Calculations on AlPtTi (P63/mmc, #194) with GGA-PBEsol yield a DOS near EF (about ±0.2 eV) of 0.695 states/eV per atom.

With WC, we obtain for Cu5Pt3 (P4mm, #99) a DOS near EF (about ±0.2 eV) of 0.570 states/eV per atom.

With GGA-PBEsol, we obtain for AgCrTa2 (P4/mmm, #123) a DOS near EF (about ±0.2 eV) of 0.892 states/eV per atom and a mean Fermi velocity ⟨vF⟩ of 2.831 10⁵ m/s.

Calculations on Ru4Co (Immm) with GGA-PBEsol yield a DOS near EF (about ±0.2 eV) of 1.100 states/eV per atom.

With r2SCAN+rVV10, we obtain for LuPd4 (I4/m, #87) a DOS near EF (about ±0.2 eV) of 0.400 states/eV per atom.

Calculations on CoNi (Pm-3m, #221) with SCAN yield a DOS near EF (about ±0.2 eV) of 0.916 states/eV per atom, a mean Fermi velocity ⟨vF⟩ of 3.702 10⁵ m/s, a spin polarisation in the vicinity of the Fermi level of -66.52 % and a largest single-site spin moment (m_max) of 1.984 μB. Experiment gives CoNi (alloy, Fm-3m) an ordered moment of 1.8 μB (for Co, neutron diffuse scattering).

Calculations on La4RuAg2 (C2/m) (at 6 GPa) with GGA-PBEsol yield a DOS near EF (about ±0.2 eV) of 0.805 states/eV per atom.

Calculations on AsTe (Fm-3m, #225) with SCAN yield a DOS near EF (about ±0.2 eV) of 0.484 states/eV per atom and a mean Fermi velocity ⟨vF⟩ of 16.28 10⁵ m/s.

Calculations on Li8Pt (I4/mmm, #139) (-3.6% biaxial strain in the (001) plane) with SCAN+rVV10 yield a DOS near EF (about ±0.2 eV) of 0.381 states/eV per atom.

With vdW-DF-C09, we obtain for PdTa6V2 (Immm, #71) a DOS near EF (about ±0.2 eV) of 0.880 states/eV per atom.

Calculations on CuP4Pd3Sr2 (P-4m2, #115) (-3% biaxial strain in the (001) plane) with MS1 (remark: doubtful) yield a DOS near EF (about ±0.2 eV) of 0.307 states/eV per atom.

Calculations on CuFe2Zr3 (Cmmm, #65) (+1% biaxial strain in the (001) plane) with r²SCAN yield a DOS near EF (about ±0.2 eV) of 0.590 states/eV per atom, a strain energy of 2.820 meV/atom and a mean in-plane stress σ∥ (positive = tensile) of 2.828 GPa.